{"formula": "A-lanthana", "case": "-3.6% uniaxial deformation along [0001]", "xc": "DFT-PBEsol", "unit-cell edge length a [Å]": 3.947, "cell length c [Å]": 5.828, "density [g/cm^3]": 6.881, "⟨dNN⟩ [Å]": 2.426, "shortest center-to-vertex distance in the O coordination polyhedron [Å]": 2.363, "longest O bond length in the first coordination shell [Å]": 2.680, "experimental value": "unstrained La2O3 (La2O3 type (D5_2), P-3m1): a = 3.93, c = 6.11 Å; unstrained La2O3 (P-3m1): density 6.51 g/cm³ (approximate)"}
{"formula": "AgCd", "sg": "Pm-3m", "xc": "DFT-PBEsol", "unit-cell edge length a [Å]": 3.310, "density [g/cm^3]": 10.09, "⟨dNN⟩ [Å]": 2.867, "experimental value": "a = 3.33 Å (β', B2, phase below 210 °C)"}
{"formula": "Nowotny–Juza lithium zinc nitride", "case": "P = 15 GPa", "xc": "DFT-PBEsol", "unit-cell edge length a [Å]": 4.699, "density [g/cm^3]": 5.528, "⟨dNN⟩ [Å]": 2.035, "shortest center-to-vertex distance in the Li coordination polyhedron [Å]": 2.035, "longest Li bond length in the first coordination shell [Å]": 2.035, "(V − V0)/V0 [%]": -8.888, "experimental value": "LiZnN (antifluorite type, F-43m) at ambient pressure: density 4.61 g/cm³; LiZnN (fluorite type, F-43m) at ambient pressure: a = 4.877 Å"}
{"formula": "TiMo3", "sg": "Cmmm", "xc": "DFT-PBEsol", "unit-cell edge length a [Å]": 3.123, "b [Å]": 4.478, "cell length c [Å]": 8.785, "density [g/cm^3]": 9.075, "⟨dNN⟩ [Å]": 2.689}
{"formula": "VTaCN", "sg": "P-6m2", "xc": "DFT-PBEsol", "unit-cell edge length a [Å]": 3.522, "cell length c [Å]": 4.241, "density [g/cm^3]": 9.401, "⟨dNN⟩ [Å]": 2.033}
{"formula": "perovskite potassium trifluorozincate", "sg": "Pm-3m, cubic", "xc": "DFT-r2SCAN", "unit-cell edge length a [Å]": 4.050, "density [g/cm^3]": 4.036, "⟨dNN⟩ [Å]": 2.193, "shortest center-to-vertex distance in the F coordination polyhedron [Å]": 2.025, "longest F bond length in the first coordination shell [Å]": 2.025, "experimental value": "a = 4.056 Å (cubic perovskite), density 4.024 g/cm³ (cubic perovskite, 295 K, X-ray density)"}
{"formula": "LaCd", "sg": "R-3m", "xc": "DFT-r2SCAN", "unit-cell edge length a [Å]": 5.558, "cell length c [Å]": 6.798, "density [g/cm^3]": 6.886, "⟨dNN⟩ [Å]": 3.399, "mean Cd–neighbor distance (8 nearest neighbors) [Å]": 3.402}
{"formula": "IrO2", "sg": "P42/mnm", "case": "at 9 GPa", "xc": "DFT-PBEsol", "unit-cell edge length a [Å]": 4.431, "cell length c [Å]": 3.150, "density [g/cm^3]": 12.04, "⟨dNN⟩ [Å]": 1.938, "shortest center-to-vertex distance in the O coordination polyhedron [Å]": 1.938, "longest O bond length in the first coordination shell [Å]": 1.977, "experimental value": "IrO2 (rutile, P42/mnm) at ambient pressure: a = 4.49, c = 3.14 Å; IrO2 (tetragonal, P42/mnm) at ambient pressure: density 11.66 g/cm³"}
{"formula": "diamond-cubic germanium", "case": "P = 0.5 GPa", "xc": "DFT-PBEsol", "unit-cell edge length a [Å]": 5.658, "density [g/cm^3]": 5.328, "⟨dNN⟩ [Å]": 2.450, "shortest center-to-vertex distance in the Ge coordination polyhedron [Å]": 2.450, "longest Ge bond length in the first coordination shell [Å]": 2.450, "(V − V0)/V0 [%]": -0.728, "experimental value": "Ge (Fd-3m) at ambient pressure: a = 5.65 Å (experimental reference value), density 5.36 g/cm³ (298 K)"}
{"formula": "antifluorite sodium selenide", "case": "biaxially strained by -0.5% in the (111) plane", "xc": "DFT-PBEsol", "unit-cell edge length a [Å]": 6.756, "density [g/cm^3]": 2.691, "⟨dNN⟩ [Å]": 2.922, "shortest center-to-vertex distance in the Na coordination polyhedron [Å]": 2.922, "longest Na bond length in the first coordination shell [Å]": 2.936, "perpendicular strain ε⊥ along the (111) normal [%]": 0.338, "experimental value": "unstrained Na2Se (CaF2 type, Fm-3m): density 2.58 g/cm³; unstrained Na2Se (antifluorite, Fm-3m): a = 6.823 Å"}
{"formula": "C54 titanium disilicide", "sg": "Fddd, orthorhombic", "case": "-0.75% uniaxial deformation along [010]", "xc": "DFT-PBEsol", "unit-cell edge length a [Å]": 4.761, "b [Å]": 8.116, "cell length c [Å]": 8.509, "density [g/cm^3]": 4.204, "⟨dNN⟩ [Å]": 2.523, "shortest center-to-vertex distance in the Si coordination polyhedron [Å]": 2.516, "experimental value": "TiSi2 (Fddd): a = 4.8, b = 8.27, c = 8.55 Å (quoted from Rosenkranz and Frommeyer, on the paper's own axes); unstrained TiSi2 (Fddd): density 4.13 g/cm³ (pycnometry)"}
{"formula": "cubic BaF2", "sg": "Fm-3m", "case": "-1% biaxial strain in the (111) plane", "xc": "DFT-PBEsol", "unit-cell edge length a [Å]": 6.142, "density [g/cm^3]": 5.026, "⟨dNN⟩ [Å]": 2.653, "shortest center-to-vertex distance in the F coordination polyhedron [Å]": 2.653, "longest F bond length in the first coordination shell [Å]": 2.679, "perpendicular strain ε⊥ along the (111) normal [%]": 0.956, "experimental value": "unstrained BaF2 (Fm-3m): density 4.89 g/cm³ (printed as specific gravity); unstrained BaF2 (fluorite type, Fm-3m): a = 6.2 Å"}
{"formula": "beta-cristobalite silicon dioxide", "sg": "I-42d, tetragonal", "case": "P = 8 GPa", "xc": "DFT-PBEsol", "unit-cell edge length a [Å]": 4.356, "cell length c [Å]": 7.396, "density [g/cm^3]": 2.843, "⟨dNN⟩ [Å]": 1.619, "shortest center-to-vertex distance in the Si coordination polyhedron [Å]": 1.619, "longest Si bond length in the first coordination shell [Å]": 1.619, "experimental value": "SiO2 (amorphous, fused quartz) at ambient pressure: density 2200 kg/m³ (298 K); SiO2 (β-cristobalite, I-42d) at ambient pressure: a = 5.07, c = 7.17 Å"}
{"formula": "HfRh3", "sg": "Pm-3m", "xc": "DFT-PBEsol", "unit-cell edge length a [Å]": 3.894, "density [g/cm^3]": 13.70, "⟨dNN⟩ [Å]": 2.754, "shortest center-to-vertex distance in the Rh coordination polyhedron [Å]": 2.754, "longest Rh bond length in the first coordination shell [Å]": 2.754, "experimental value": "a = 3.912 Å (Cu3Au type)"}
{"formula": "CaCd2P2", "sg": "C2/m", "xc": "DFT-PBEsol", "unit-cell edge length a [Å]": 7.363, "b [Å]": 4.253, "cell length c [Å]": 6.931, "density [g/cm^3]": 5.001, "⟨dNN⟩ [Å]": 2.671, "mean Ca–neighbor distance (6 nearest neighbors) [Å]": 2.959, "experimental value": "CaCd2P2 (CaAl2Si2 type, P-3m1): density 4.87 g/cm³ (X-ray density, X-ray diffraction)"}
{"formula": "AlH3 (alane)", "sg": "R-3c, rhombohedral", "case": "P = 15 GPa", "xc": "DFT-PBEsol", "unit-cell edge length a [Å]": 3.971, "cell length c [Å]": 11.18, "density [g/cm^3]": 1.958, "⟨dNN⟩ [Å]": 1.676, "shortest center-to-vertex distance in the H coordination polyhedron [Å]": 1.676, "longest H bond length in the first coordination shell [Å]": 1.676, "experimental value": "AlH3 (R-3c) at ambient pressure: a = 4.449, c = 11.804 Å (powder), density 1.48 g/cm³"}
{"formula": "Zn2CaSb2", "sg": "P-3m1, trigonal", "xc": "DFT-PBEsol", "unit-cell edge length a [Å]": 4.413, "cell length c [Å]": 7.337, "density [g/cm^3]": 5.561, "⟨dNN⟩ [Å]": 2.773, "experimental value": "a = 4.441, c = 7.464 Å (diffraction)"}
{"formula": "cuprite-type silver(I) oxide", "case": "P = 3 GPa", "xc": "DFT-r2SCAN", "unit-cell edge length a [Å]": 4.702, "density [g/cm^3]": 7.405, "⟨dNN⟩ [Å]": 2.036, "shortest center-to-vertex distance in the Ag coordination polyhedron [Å]": 2.036, "longest Ag bond length in the first coordination shell [Å]": 2.036, "(V − V0)/V0 [%]": -3.251, "experimental value": "Ag2O (Pn-3m) at ambient pressure: a = 4.7 Å (diffraction); Ag2O (cuprite type, Pn-3m) at ambient pressure: density 7.318 g/cm³ (from cell volume)"}
{"formula": "AlRuWTi", "sg": "F-43m, cubic", "xc": "DFT-PBEsol", "unit-cell edge length a [Å]": 6.143, "density [g/cm^3]": 10.31, "⟨dNN⟩ [Å]": 2.660}
{"formula": "AlSb (aluminum antimonide)", "sg": "F-43m, cubic", "case": "P = 8 GPa", "xc": "DFT-PBEsol", "unit-cell edge length a [Å]": 5.922, "density [g/cm^3]": 4.757, "⟨dNN⟩ [Å]": 2.564, "shortest center-to-vertex distance in the Al coordination polyhedron [Å]": 2.564, "longest Al bond length in the first coordination shell [Å]": 2.564, "(V − V0)/V0 [%]": -10.95, "experimental value": "AlSb (F-43m) at ambient pressure: density 4218 kg/m³, or 4.218 g/cm³ (298 K); AlSb (zinc blende, F-43m) at ambient pressure: a = 6.135 Å"}
{"formula": "2H-SnS2", "sg": "P-3m1", "case": "+0.5% biaxial strain in the (0001) plane", "xc": "PBE+D3(BJ)", "unit-cell edge length a [Å]": 3.691, "cell length c [Å]": 5.765, "density [g/cm^3]": 4.463, "⟨dNN⟩ [Å]": 2.591, "shortest center-to-vertex distance in the S coordination polyhedron [Å]": 2.591, "longest S bond length in the first coordination shell [Å]": 2.591, "experimental value": "unstrained SnS2 (CdI2 type, P-3m1): a = 3.639, c = 5.884 Å; unstrained SnS2 (hexagonal, P-3m1): density 4.5 g/cm³"}
{"formula": "Zn2SSe", "sg": "P3m1", "case": "-1% biaxial strain in the (0001) plane", "xc": "DFT-PBEsol", "unit-cell edge length a [Å]": 3.836, "cell length c [Å]": 6.411, "density [g/cm^3]": 4.915, "⟨dNN⟩ [Å]": 2.339, "shortest center-to-vertex distance in the Se coordination polyhedron [Å]": 2.398, "longest Se bond length in the first coordination shell [Å]": 2.439}
{"formula": "4H-elemental silver", "xc": "DFT-PBEsol", "unit-cell edge length a [Å]": 2.854, "cell length c [Å]": 9.447, "density [g/cm^3]": 10.75, "⟨dNN⟩ [Å]": 2.854, "experimental value": "a = 2.886, c = 10 Å (diffraction); Ag (Fm-3m): density 10.5 g/cm³ (bulk)"}
{"formula": "AlMoTiC", "sg": "P6_3mc, hexagonal", "xc": "DFT-PBEsol", "unit-cell edge length a [Å]": 3.003, "cell length c [Å]": 13.50, "density [g/cm^3]": 5.758, "⟨dNN⟩ [Å]": 2.258}
{"formula": "β-potassium bismuth sulfide", "xc": "DFT-PBEsol", "unit-cell edge length a [Å]": 4.091, "cell length c [Å]": 22.01, "density [g/cm^3]": 4.875, "⟨dNN⟩ [Å]": 2.917, "experimental value": "a = 4.12, c = 22.09 Å (single crystal, single-crystal X-ray diffraction)"}
{"formula": "antifluorite potassium telluride", "xc": "DFT-PBEsol", "unit-cell edge length a [Å]": 8.100, "density [g/cm^3]": 2.572, "⟨dNN⟩ [Å]": 3.507, "mean K–neighbor distance (4 nearest neighbors) [Å]": 3.507, "experimental value": "a = 8.168 Å (antifluorite), density 2.51 g/cm³ (fluorite, X-ray)"}
{"formula": "CdO", "sg": "Fm-3m", "case": "at 8 GPa", "xc": "DFT-r2SCAN", "unit-cell edge length a [Å]": 4.631, "density [g/cm^3]": 8.587, "⟨dNN⟩ [Å]": 2.316, "shortest center-to-vertex distance in the Cd coordination polyhedron [Å]": 2.316, "longest Cd bond length in the first coordination shell [Å]": 2.316, "(V − V0)/V0 [%]": -4.694, "experimental value": "CdO (Fm-3m) at ambient pressure: a = 4.689 Å (298 K); CdO (rock-salt, Fm-3m) at ambient pressure: density 8.15 g/cm³"}
{"formula": "CdY", "sg": "Pm-3m, cubic", "xc": "DFT-PBEsol", "unit-cell edge length a [Å]": 3.688, "density [g/cm^3]": 6.666, "⟨dNN⟩ [Å]": 3.194, "mean Cd–neighbor distance (8 nearest neighbors) [Å]": 3.194, "experimental value": "a = 3.719 Å (diffraction)"}
{"formula": "rocksalt rubidium fluoride", "xc": "DFT-PBEsol", "unit-cell edge length a [Å]": 5.609, "density [g/cm^3]": 3.932, "⟨dNN⟩ [Å]": 2.804, "mean F–neighbor distance (6 nearest neighbors) [Å]": 2.804, "experimental value": "a = 5.652 Å (fcc, 298 K), density 3.86 g/cm³ (halite type)"}
{"formula": "RbO3Br", "sg": "R3m, rhombohedral", "xc": "DFT-r2SCAN", "unit-cell edge length a [Å]": 6.198, "cell length c [Å]": 8.062, "density [g/cm^3]": 3.963, "⟨dNN⟩ [Å]": 1.950, "mean Rb–neighbor distance (9 nearest neighbors) [Å]": 3.112, "experimental value": "a = 6.218, c = 8.099 Å (298 K, X-ray powder diffraction)"}
{"formula": "HfSiO4 (hafnium orthosilicate)", "sg": "I4_1/amd, tetragonal", "xc": "DFT-PBEsol", "unit-cell edge length a [Å]": 6.561, "cell length c [Å]": 5.961, "density [g/cm^3]": 7.003, "⟨dNN⟩ [Å]": 1.710, "mean Hf–neighbor distance (8 nearest neighbors) [Å]": 2.176, "experimental value": "a = 6.58, c = 5.98 Å (hafnon, zircon type, X-ray diffraction), density 6.97 g/cm³ (zircon type (hafnon), synthetic)"}
{"formula": "K2PdC2", "sg": "P-3m1", "case": "+1.5% uniaxial strain along [0001]", "xc": "DFT-PBEsol", "unit-cell edge length a [Å]": 5.077, "cell length c [Å]": 5.303, "density [g/cm^3]": 2.926, "⟨dNN⟩ [Å]": 2.105, "shortest center-to-vertex distance in the Pd coordination polyhedron [Å]": 2.013, "longest Pd bond length in the first coordination shell [Å]": 2.013, "experimental value": "unstrained K2PdC2 (P-3m1): a = 5.106 Å (298 K, neutron powder diffraction)"}